First-principles data

Within GGA-PBEsol, Cu3Au-type Pt3V (ε_[001] = +3%, uniaxial) is found to have a volume of 14.6 Å³ per atom. Experimentally, unstrained Pt3V (Pm-3m) has a volume of 14.59 Å³/atom (diffraction). Within HSEsol, YScZn2 (space group P4/mmm) is found to have a volume of 20.2 Å³ per atom. Within PET-OMat-S (machine-learned potential), Hf4RhZr (space group P4/mmm) is found to have a volume of 20.8 Å³ per atom. MoO6TiV2 (space group R3) was studied in r²SCAN (remark: doubtful), where its volume equals 10.4 Å³ per atom. GaAlSb2 (space group R3m) (at 1 GPa) was studied in PET-OMAD-S (machine-learned potential), where its volume equals 28.3 Å³ per atom. sphalerite-type cadmium(II) selenide was studied in bond-order (force field), where its volume equals 27.6 Å³ per atom. In experiments on CdSe (P63mc), the volume is 28.05 Å³/atom (diffraction). V2In (space group I4/mmm) (-3% biaxial strain in the (001) plane) was studied in PET-MAD-S 1.6 (machine-learned potential), where its volume equals 15.4 Å³ per atom. IrPbRhTi (space group I-4m2) was studied in GGA-PBEsol, where its volume equals 16.0 Å³ per atom. α-arsenic(III) telluride (ε_[001] = -4.5%, uniaxial) was studied in SevenNet-l3i5+D3(BJ) (machine-learned potential), where its volume equals 27.1 Å³ per atom. When unstrained As2Te3 (C2/m) is measured, the volume is 28.47 Å³/atom (diffraction). Within optPBE-vdW, As2CuReV2 (space group Imma) is found to have a volume of 15.1 Å³ per atom. Y2SnC (space group R-3m) was studied in HSE, where its volume equals 22.4 Å³ per atom. Br2Cl4K2S (space group I4/m) was studied in PET-OMAD-S (machine-learned potential), where its volume equals 26.5 Å³ per atom.